1. tetragonal La2Ag3CuSn4 (P-4m2), neutral antisite tin on the silver sublattice (4-fold site), 30-atom host supercell: GGA-PBEsol mean density of states in a window of roughly ±0.4 eV centred on EF 0.339 states/eV per atom
2. orthorhombic ordered HfCuSn0.5Si0.5As0.25P0.75 (Fmm2): SevenNet-0 (machine-learned potential) aggregate shear-wave velocity VS 2.151 km/s, elastic Debye temperature θD 283.3 K
3. rhombohedral Pb7S5Se2 (R-3m), neutral lead vacancy (site 3 of 4), 42-atom host supercell: HSE calculated largest Eg near the Fermi energy 0.967 eV, calculated ε(lowest unoccupied) − ε(highest occupied) 0.000 eV
4. orthorhombic Mg5Y6Bi (Immm), neutral yttrium vacancy (next to 1 Bi, 7 Mg and 6 Y), 24-site supercell, all Δμ = 0 relative to the elemental phases: GGA-PBEsol E_form 1.46 eV
5. tetragonal Cu3AsS4, arsenic-site rhodium, sublattice concentration 1/4: PET-OMat-S (machine-learned potential) substitution energy -0.09 eV
6. (110) orthorhombic gallium(III) arsenate surface (C2221), thickness t = 15.0 Å: GGA-PBEsol calculated VBM–CBM gap 3.23 eV
7. tetragonal RhGa4Al (I4/mcm), aluminum-site silicon, sublattice concentration 1/4: GGA-PBEsol (remark: doubtful) mean density of states in a window of roughly ±0.4 eV centred on EF 0.353 states/eV per atom
8. rhombohedral AcTlSe2 (R-3m): GGA-PBEsol elastic Debye temperature θD 165.3 K
9. (110) tetragonal CoNi5 surface (P4/mmm), thickness t = 3.5 Å: HSE12 (remark: doubtful: the run may have ended in a false, metastable or unconverged electronic or spin state) mean density of states in a window of roughly ±0.2 eV centred on EF 0.131 states/eV per atom, DOS spin polarization near EF 51.11 %, maximum local spin moment 2.340 μ_B
10. rhombohedral YSc2Pd4Zn (R-3m), yttrium-site lutetium, sublattice concentration 1/4: GGA-PBEsol substitution energy -0.13 eV
11. hexagonal LuPdAl (P-62m): r²SCAN unit-cell parameter a 7.224 angstrom, c-axis length 3.762 angstrom, ρ 9.034 g/cm3, average nearest-neighbor distance ⟨dNN⟩ 2.728 angstrom, minimum atomic pair distance r_min 2.593 angstrom
12. (10-10) trigonal Mg4Rh2Ag3 surface (P-3m1), thickness t = 7.7 Å: mBEEF surface energy γ 1.40 J/m^2
13. (100) tetragonal TiIrAl2 surface (I-4m2), thickness t = 5.8 Å: HSE calculated VBM–CBM gap 0.00 eV
14. gadolinium monosilicide, film, in (010) orientation,, thickness ≈ 8 Å, Zr substituted for the outermost Gd: HSE net spin moment 1.76 μ_B/atom
15. (100) orthorhombic VPd5 surface (Cmmm), thickness t = 5.8 Å: LDA net spin moment 0.18 μ_B/atom
16. pyrochlore lanthanum stannate, oxygen-site silicon (next to 2 Sn), sublattice concentration 1/28: GGA-PBEsol calculated ε(lowest unoccupied) − ε(highest occupied) 0.926 eV
17. Mg4IrCu2, film, in (0001) orientation,, film thickness ~14 Å, plane indexed on the ordered lattice, Cd replacing the outermost Mg atoms: HSE work function φ 3.91 eV
18. Zn2SnGeW2O12 (P-3): SevenNet-0 (machine-learned potential) atomic volume 11.1 A^3/atom
19. orthorhombic FeAg3F7 (Cmmm), fluorine-site bromine (2-fold site), 14.3% Br doping: r²SCAN (remark: not the ground state) mean density of states in a window of roughly ±0.4 eV centred on EF 0.398 states/eV per atom, DOS spin polarization near EF 60.79 %, net μ_spin per cell 4 μ_B, maximum local spin moment 3.971 μ_B
20. tetragonal ordered Sr0.5Ca0.5AgF4 (I422): SevenNet-l3i5 (machine-learned potential) aggregate shear-wave velocity VS 2.312 km/s, elastic Debye temperature θD 311.3 K
21. Sc3IrGa2Al3, film, in (10-10) orientation,, film thickness ~12 Å, plane indexed on the ordered lattice, Sn replacing the outermost Ga atoms: BEEF-vdW (remark: doubtful: the average over energy may be far from the value at the Fermi level itself, and can even change the other way) mean density of states in a window of roughly ±0.2 eV centred on EF 0.688 states/eV per atom
22. monoclinic Ca5MgTeS5 (Cm): GGA-PBEsol directionally averaged hole effective mass (harmonic mean) 0.483 m_e, excess enthalpy over a mechanical mixture of C2/m Ca5MgS6 and C2/m Ca5MgTe6 36.16 meV atom⁻¹
23. Ti3Co2Cu, film, in (110) orientation,, thickness ≈ 8 Å, Rh substituted for the outermost Co: GGA-PBEsol mean density of states in a window of roughly ±0.2 eV centred on EF 1.046 states/eV per atom, DOS spin polarization near EF 9.58 %
24. WMoS4 (P-6m2): GGA-PBEsol calculated largest Eg near the Fermi energy 0.897 eV, calculated ε(lowest unoccupied) − ε(highest occupied) 0.897 eV; vs experiment: WMoS4 (alloy, P63/mmc): band gap 1.4 eV (photoluminescence at ambient conditions)
25. rhombohedral Cd6HgSe7 (R3m), neutral selenium vacancy (site 4 of 7), 42-atom host supercell: r²SCAN calculated largest Eg near the Fermi energy 0.705 eV, calculated ε(lowest unoccupied) − ε(highest occupied) 0.705 eV
26. Zr2Ge (I4/mmm): PET-OMat-S (machine-learned potential) atomic volume 20.2 A^3/atom
27. orthorhombic ordered Sc0.5In0.5N (Pmma): GGA-PBEsol calculated largest Eg near the Fermi energy 0.771 eV, calculated ε(lowest unoccupied) − ε(highest occupied) 0.771 eV
28. (101) tetragonal Ta2Ge surface (I4/mcm), thickness t = 4.0 Å: HSE calculated VBM–CBM gap 0.00 eV; vs experiment: bulk Ta2Ge (phase not stated): band gap 0 eV (a metal, no gap)
29. monoclinic MgSc2In (C2/m): HSE atomic volume 22.5 A^3/atom
30. monoclinic ordered ZrPtTe1.5Se2.5 (Pm): MS0 mean density of states in a window of roughly ±0.4 eV centred on EF 0.189 states/eV per atom
31. rhombohedral Te2As2S (R-3m): HSE06+D3 unit-cell parameter a 3.871 angstrom, c-axis length 28.90 angstrom, ρ 5.807 g/cm3, average nearest-neighbor distance ⟨dNN⟩ 2.733 angstrom, average layer-to-layer distance 9.634 angstrom
32. monoclinic Y3Cu7Zn2 (C2/m), yttrium-site zirconium (16-fold site), sublattice concentration 1/9: GGA-PBEsol substitution energy 0.40 eV